zinc-blende mercury sulfide; HSE06 hybrid DFT; calculated minimum vertical band gap 0.462 eV; vs measured: HgS (F-43m): optical gap = 0.54 eV (film, absorption edge from transmission and reflection)
CsLaS2 (space group R3m); DFT (PBEsol); calculated minimum vertical band gap 2.661 eV
Zn3S2Te (space group I-4m2), [001] axis strained uniaxially by -0.5%; DFT (PBEsol); wavenumber of the lowest-lying optical phonon at the Brillouin zone centre (negative if imaginary) 62.85 cm⁻¹; directionally averaged lattice thermal conductivity κL at 300 K 12.07 W/m·K; lattice contribution to the thermal conductivity normal to the c axis at 300 K 13.95 W/m·K; orientation-averaged phonon thermal conductivity at 300 K for isotopically pure material 12.74 W/m·K
lanthanum yttrium oxide (space group C2/m); HSE06 hybrid DFT (remark: doubtful: the cell and its end members may not have kept one structure); mixing enthalpy with respect to C2/m Y2O3 and C2/m La2O3 27.06 meV per atom
Cd2Hg3S3Se2 (space group Imm2), -2.4% biaxial strain parallel to (001); r2SCAN meta-GGA; atomic volume 26.8 Å3/atom
Nb2Zn (space group I4/mcm); DFT (PBEsol) (remark: without LO-TO splitting); highest Γ-point phonon frequency 288 cm⁻¹
B2NP (space group P-4m2), +1.5% biaxial strain in the (110) plane; HSE06 hybrid DFT; calculated Eg 2.06 eV
In2Sb2S3Te3 (space group R-3m); HSE06+D3(BJ); formation energy from the elements -0.41 eV atom⁻¹
Sc6O (space group P-31m), P = 1 GPa; SCAN+rVV10; D(E) averaged from about 0.2 eV below to about 0.2 eV above EF 1.410 states/eV per atom
InGa3BNP4 (space group Cm); DFT-LDA (remark: doubtful: the gap is so narrow that the bands may be crossed or inverted); calculated Eg 0.10 eV
Sn2Si3C3 (space group Pm), +1% biaxial strain parallel to (100); HSE06 hybrid DFT; D(E) averaged from about 0.2 eV below to about 0.2 eV above EF 0.157 states/eV per atom; strain energy per atom 2.031 meV per atom; average in-plane stress (tensile positive) 2.182 GPa
Na2TaBiO6 (space group R3); DFT (PBEsol); elastic stiffness constant C13 92.24 GPa; elastic stiffness constant C33 186.6 GPa; elastic stiffness constant C44 64.73 GPa; Poisson's ratio from the Hill-averaged bulk and shear moduli 0.279; longitudinal sound speed in the polycrystalline material 5.558 km s⁻¹; S-wave velocity of the polycrystalline material 3.079 km s⁻¹
I2Br (space group C2), +3% [010] uniaxial strain, lateral dimensions fixed; rVV10 (remark: without LO-TO splitting); highest Γ-point phonon frequency 156 cm⁻¹
GaCl2I (space group P-1), P = 0.5 GPa; HSE06+D3 (remark: without LO-TO splitting); highest Γ-point phonon frequency 422 cm⁻¹
HfNbTiN3 (space group P312); r2SCAN+rVV10; atomic volume 10.9 Å3/atom
SrRuCoAs2 (space group I-4m2); r2SCAN meta-GGA; unit-cell parameter a 3.968 Å; cell parameter along the c axis 12.12 Å; ρ_calc 6.920 g/cm^3; avg. NN distance rNN 2.555 Å
Pd4AgAl5 (space group P4/mmm); DFT (PBEsol); electrical resistivity at 300 K 9.3 μΩ cm
As2Te2Se (space group Immm); DFT-LDA (remark: without LO-TO splitting); highest Γ-point phonon frequency 186 cm⁻¹
Tl2CaGeS4 (space group I-42m); DFT-LDA; reciprocal of the direction-averaged inverse hole effective mass 0.458 m_0
Ca2BiTaO6 (space group R-3); r2SCAN+D3(BJ)-ATM; low-frequency dielectric constant 95.1
ZrMoS4 (space group Pmmn); r2SCAN+D3(BJ); maximum first-shell Mo–neighbour separation r_max 2.447 Å
CdMgSSe (space group Pmn21); r2SCAN meta-GGA; formation energy from the elements -1.17 eV atom⁻¹
AgCuAl2 (space group R3m); DFT (PBEsol); atomic volume 14.8 Å3/atom
WC-type hafnium monosulfide (space group P-6m2); MS1; formation energy from the elements -1.52 eV atom⁻¹